DFT results

RaGeO₃ (R-3m); HSE; calculated band gap: 3.21 eV
GaAl6Sb7 (P63); DD-r²SCANH with spin-orbit coupling; calculated band gap: 1.43 eV
AgAu₂TaTe₄ (P3m1); HSE; calculated band gap: 0.00 eV
CuAlCl₄ (Pbca); HSE06+D3; calculated band gap: 4.58 eV [measured: CuAlCl4 (P-42c): optical gap 4.39 eV (powder, diffuse reflectance)]
RbK₆Li₅Ba₅Zn₆GeF₃₆ (Cm); HSE; calculated band gap: 5.42 eV
Sr32Ge8N31H (P1); r²SCANh; calculated band gap: 1.46 eV
Ba₄Sc₃TcO₁₂ (Im-3m); HSE; calculated band gap: 1.43 eV
Ca₃LaH₉ (P-3m1); DD-r²SCANH with spin-orbit coupling; calculated band gap: 2.33 eV